DFT results

Formula & Space group & Method & Remark & Result & expt. \\
\hline
LiAlH4 & I41/a & hybrid DFT (HSE06) & - & computed direct gap E$_{g}$^dir 5.08 eV & - \\
CuGe2ICl2 & P-3m1 & hybrid DFT (HSE06) & - & computed direct gap E$_{g}$^dir 0.05 eV & - \\
CsTlF3 & Fm-3m & hybrid DFT (HSE06) & - & computed direct gap E$_{g}$^dir 3.75 eV & - \\
KAgS & Cmcm & hybrid DFT (HSE06) & - & computed direct gap E$_{g}$^dir 3.40 eV; mass density 3.57 g cm⁻³; energy relative to competing phases 34 meV/atom & - \\
Na3HoCl6 & R3 & hybrid DFT (HSE06) & 4f levels left out & computed direct gap E$_{g}$^dir 6.95 eV & - \\
CdZnSi$_{2}$As$_{4}$ & P222$_{1}$ & hybrid DFT (HSE06) & - & computed direct gap E$_{g}$^dir 1.65 eV; mass density 4.85 g cm⁻³; energy relative to competing phases 5 meV/atom & - \\
TlCa$_{2}$SbTe$_{4}$ & Cmmm & hybrid DFT (HSE06) & - & computed direct gap E$_{g}$^dir 0.75 eV & - \\
cubic perovskite CsCdF3 & Pm-3m & DFT (r2SCAN) & - & computed direct gap E$_{g}$^dir 5.36 eV & - \\
GaAl$_{3}$O$_{6}$ & R3 & hybrid DFT (HSE06) & - & computed direct gap E$_{g}$^dir 6.91 eV & GaAl3O6 (alloy, R-3c): band gap 7.88 eV (film, XPS energy-loss onset) \\
Na4HgP2 & R-3m & hybrid DFT (HSE06) & - & computed direct gap E$_{g}$^dir 1.77 eV & - \\
NaHf$_{2}$N$_{3}$ & Immm & hybrid DFT (HSE06) & - & computed direct gap E$_{g}$^dir 2.12 eV & - \\
Ca(OH)I & C2/m & hybrid DFT (HSE06) & - & computed direct gap E$_{g}$^dir 5.09 eV & - \\
GeTaN$_{3}$ & C2/m & hybrid DFT (HSE06) & - & computed direct gap E$_{g}$^dir 1.86 eV; computed band gap with SOC 1.70 eV & - \\
Bi2InSe4I & R3m & hybrid DFT (HSE06) & - & computed direct gap E$_{g}$^dir 1.43 eV & - \\
CaHF & Pnma & hybrid DFT (HSE06) & - & computed direct gap E$_{g}$^dir 6.05 eV & - \\
Ca5Sb3H & Pnma & hybrid DFT (HSE06) & - & computed direct gap E$_{g}$^dir 1.80 eV; mass density 3.78 g cm⁻³; energy relative to competing phases -64 meV/atom & - \\
KCoTiO4 & C2 & hybrid DFT (HSE06) & - & computed direct gap E$_{g}$^dir 4.28 eV & - \\
ScTeCl & Pmmn & hybrid DFT (HSE06) & - & computed direct gap E$_{g}$^dir 1.30 eV & - \\
scheelite-type NaReO$_{4}$ & - & hybrid DFT (HSE06) & - & computed direct gap E$_{g}$^dir 5.14 eV & - \\
CaHgSn2O6 & Pmn21 & DFT (r2SCAN) & - & computed direct gap E$_{g}$^dir 1.50 eV & - \\
KLiBi$_{2}$O$_{4}$ & C2 & hybrid DFT (HSE06) & - & computed direct gap E$_{g}$^dir 2.70 eV & - \\
CsCa$_{2}$V$_{3}$O$_{10}$ & P4/mmm & hybrid DFT (HSE06) & - & computed direct gap E$_{g}$^dir 1.83 eV & - \\
LiAl(CN$_{2}$)$_{2}$ & Pbcn & DFT (r2SCAN) & - & computed direct gap E$_{g}$^dir 4.04 eV & - \\
Cs$_{2}$SrPbF$_{6}$ & I4/m & r²SCAN+rVV10 & - & computed direct gap E$_{g}$^dir 5.57 eV & - \\
cubic spinel Zn$_{2}$GeO$_{4}$ & - & hybrid DFT (HSE06) & - & computed direct gap E$_{g}$^dir 3.48 eV; mass density 6.12 g cm⁻³; energy relative to competing phases 80 meV/atom & Zn2GeO4 (R-3): band gap 4.4 eV (powder, diffuse reflectance), density 4.823 g/cm³ \\
WSb$_{2}$O$_{6}$ & Pc & hybrid DFT (HSE06) & - & computed direct gap E$_{g}$^dir 2.88 eV & WSb2O6 (P-1): band gap 2.42 eV (nanostructure, UV-vis absorption edge of a suspension) \\
Pr2Sn2O7 & Fd-3m & hybrid DFT (HSE06) & 4f levels left out & computed direct gap E$_{g}$^dir 4.39 eV; computed band gap with SOC 4.38 eV & - \\
PbHg$_{2}$Br$_{3}$Cl$_{3}$ & R3 & hybrid DFT (HSE06) & - & computed direct gap E$_{g}$^dir 2.25 eV & - \\
Ca(N$_{3}$)Cl & P2$_{1}$/m & hybrid DFT (HSE06) & - & computed direct gap E$_{g}$^dir 5.58 eV & - \\
TlInS$_{2}$ & I$\bar{4}$2d & hybrid DFT (HSE06) & - & computed direct gap E$_{g}$^dir 3.18 eV & TlInS2 (monoclinic layered, C2/c): smallest direct gap 2.28 eV (300 K, optical measurements) \\
Hg$_{2}$MoO$_{4}$·H$_{2}$O & P1 & hybrid DFT (HSE06) & - & computed direct gap E$_{g}$^dir 3.58 eV & - \\
CsBaF$_{3}$ & Cmcm & hybrid DFT (HSE06) & - & computed direct gap E$_{g}$^dir 7.96 eV & - \\